ordered Ge0.75Si0.25 in #12 (biaxial ε_∥ = +1.6%, (100) plane) was studied in rev-vdW-DF2 (remark: without LO-TO splitting), where its highest phonon wavenumber at q = 0 (without LO–TO splitting) equals 417 1/cm.
When CuGaO2 (Pna21) is measured, the band gap is 1.47 eV (powder, diffuse reflectance absorption edge). 2H-copper(I) gallium oxide was studied in revPBE, where its computed smallest valence-to-conduction band gap at the same k-point equals 1.788 eV.